Calculated properties

tetragonal FeTe in P4/nmm
functional: DFT-LDA
volume per atom: 19.9 Å³ per atom
lab value: FeTe (P63/mmc): volume 17.67 Å³/atom (diffraction)

In4TeSeS2 in P3m1
functional: MACE-MPA-0+D3(BJ) (machine-learned potential)
softest optical mode frequency at q = 0 (negative if unstable): 15.10 cm-1

SnHgCu2O4 in I-42m
functional: SevenNet-0 (machine-learned potential)
remark: without LO-TO splitting
top zone-centre optical mode: 491 cm-1

ordered Zn0.5Cd0.5Ge0.5Si0.5O3 in R3, under uniaxial strain of +2% in the [0001] direction
functional: PET-OMat-S (machine-learned potential)
volume per atom: 10.9 Å³ per atom

ordered MgGe0.5Sn0.5N2 in Pc
functional: HSE06@PBE
calculated band-gap energy: 2.81 eV

TaBiCa2O6 in I4/m, at a pressure of 4 GPa
functional: HSE06@PBE
calculated direct band gap: 3.531 eV

WAl5 in P6322, -0.8% uniaxial strain along [0001]
functional: EAM (force field)
total energy per atom referenced to zero strain: 0.307 meV/atom
axial stress under uniaxial loading (tensile positive): -0.737 GPa

19H-SiC, (0001)-plane biaxial strain: +3%
functional: r²SCAN
total energy per atom referenced to zero strain: 33.67 meV/atom
average in-plane stress (σ_xx + σ_yy)/2 (tensile > 0): 16.48 GPa

AlScO3 in R-3
functional: WC
volume per atom: 10.1 Å³ per atom
lab value: AlScO3 (Pnma): volume 9.30 Å³/atom (283 K, diffraction)

SnF4 in I4/mmm, (001)-plane biaxial strain: +0.8%
functional: PET-OMAD-S+D3(BJ) (machine-learned potential)
volume per atom: 13.3 Å³ per atom
lab value: unstrained SnF4 (I4/mmm): volume 13.01 Å³/atom (diffraction)

CdZnCl4, sheet, +1.2% biaxial strain in its plane
functional: MACE-MPA-0 (machine-learned potential)
total energy per atom referenced to zero strain: 1.583 meV/atom
average in-plane stress σ_2D (+ tensile, − compressive): 0.493 N/m

WVC2 in Pmm2, -2.25% biaxial strain in the (100) plane, other dimensions held
functional: r²SCAN
average DOS within approximately ±0.2 eV of the Fermi level: 0.669 states/eV per atom
average Fermi velocity: 3.271 10⁵ m/s
total energy per atom referenced to zero strain: 26.14 meV/atom
average in-plane stress (σ_xx + σ_yy)/2 (tensile > 0): -19.73 GPa

ReMoS2Se2 in Cm
functional: PBE+D3(BJ)
average DOS within approximately ±0.2 eV of the Fermi level: 0.411 states/eV per atom

FeMo in P4/mmm
functional: GGA-PBE
volume per atom: 13.6 Å³ per atom

NbSbBr in P-6m2, (0001)-plane biaxial strain: +1%
functional: rev-vdW-DF2
lattice parameter a: 3.334 Å
unit-cell parameter c: 14.85 Å
ρ_calc: 6.843 g/cm^3
nearest-neighbor distance averaged over all atoms: 2.792 Å
minimum first-shell distance around Br: 2.685 Å
distance from Br to its farthest first-shell neighbor: 2.685 Å

HgGa2S4 in Ama2
functional: PET-MAD-S 1.6+D3(BJ) (machine-learned potential)
incompressibility: 45 GPa
lab value: HgGa2S4 (defect chalcopyrite, I-4): bulk modulus 48.1 GPa (powder, high-pressure experiment)

SiTeO4 in Cmmm, at 5 GPa
functional: GGA-PBE
distance from O to its farthest first-shell neighbor: 1.871 Å
relative volume change: -2.493 %

ordered Cd0.5Hg0.5Se in P-4m2
functional: GGA-PBEsol
remark: without LO-TO splitting
top zone-centre optical mode: 180 cm-1

InS in Fm-3m
functional: PBE+D3(BJ)
average DOS within approximately ±0.2 eV of the Fermi level: 0.493 states/eV per atom

ordered InP0.5As0.5 in P-4m2
functional: GFN1-xTB (tight binding)
volume per atom: 27.2 Å³ per atom

BiPtY in F-43m, under uniaxial strain of +1.6% in the [001] direction
functional: r²SCAN
softest optical mode frequency at q = 0 (negative if unstable): 108.3 cm-1

Mo2NbSe4 in C2/m, +3% strain along [001], no Poisson relaxation
functional: GGA-PBEsol
nearest-neighbor distance averaged over all atoms: 2.548 Å
minimum first-shell distance around Se: 2.496 Å
distance from Se to its farthest first-shell neighbor: 2.776 Å

ScB2N3 in Cm, (001)-plane biaxial strain: +0.5%
functional: GGA-PBE
total energy per atom referenced to zero strain: 0.380 meV/atom
average in-plane stress (σ_xx + σ_yy)/2 (tensile > 0): 1.669 GPa

In2AlN3 in P-3m1, at 8 GPa
functional: r²SCAN
volume per atom: 10.8 Å³ per atom

Zn2CdNi in P4/mmm
functional: PET-OMat-S (machine-learned potential)
remark: without LO-TO splitting
top zone-centre optical mode: 201 cm-1

Al2GaAsSb2 in P3m1
functional: DFT-LDA
remark: without LO-TO splitting
top zone-centre optical mode: 359 cm-1

ZnAgPt2 in Pmmm
functional: optB88-vdW
calculated band-gap energy: 0.00 eV

AgAlOSe in R3m
functional: PBE+D3
average DOS within approximately ±0.2 eV of the Fermi level: 0.297 states/eV per atom
average Fermi velocity: 8.024 10⁵ m/s

ordered Al0.5Ga1.5O3 in Cm
functional: GGA-PBE
volume per atom: 10.7 Å³ per atom

YSc in P-6m2, -0.75% uniaxial strain along [0001]
functional: GGA-PBEsol
volume per atom: 27.2 Å³ per atom

ZrTiWN3 in P3m1
functional: PET-OMat-S (machine-learned potential)
softest optical mode frequency at q = 0 (negative if unstable): 106.2 cm-1

Bi2O2Se in I4/mmm, (110)-plane biaxial strain: +2.4%
functional: PET-OMAD-S (machine-learned potential)
volume per atom: 18.8 Å³ per atom
lab value: unstrained Bi2O2Se (I4/mmm): volume 18.49 Å³/atom (diffraction)